Simulation summary

Task: estimate the r2SCAN+rVV10 result for KReP2 in P63/mmc.
Answer: net magnetic moment 0.00 μB/atom

Task: estimate the HSE06 result for CsTa(PO4)2 in P21/m.
Answer: theoretical least direct gap 4.71 eV

Q: What does an independent-particle absorption spectrum (r2SCAN, shifted to HSE06's gap) give for NaMg4AlP4 in P-3m1 (gap: HSE06, wavelength: 589, thickness: 500)?
A: The theoretical height of the onset of absorption above the band gap is 1.22 eV, the refractive index at 589 nm is 3.00 and the birefringence at 589 nm is 0.073.

Task: estimate the PBE result for Pd3AuH in Pm-3m.
Answer: density 12.96 g/cm³, energy above competing phases -19 meV/atom, cohesive energy 3.38 eV/atom and states at Fermi level 0.74 per eV per atom

Task: estimate the r2SCAN+D4 result for AgI in R3m.
Answer: net magnetic moment 0.00 μB/atom

Q: What does HSE06 give for K3TaF8 in P63mc?
A: The theoretical band gap is 6.14 eV.

In experiments on BN (hexagonal layered, P63/mmc), the smallest direct gap is 6.36 eV (film, 300 K, photocurrent excitation spectroscopy).
Q: What does HSE06 give for hexagonal BN?
A: The theoretical least direct gap is 5.99 eV.

Task: estimate the HSE06 result for Bi2HfWO8 in C2.
Answer: theoretical band gap 4.13 eV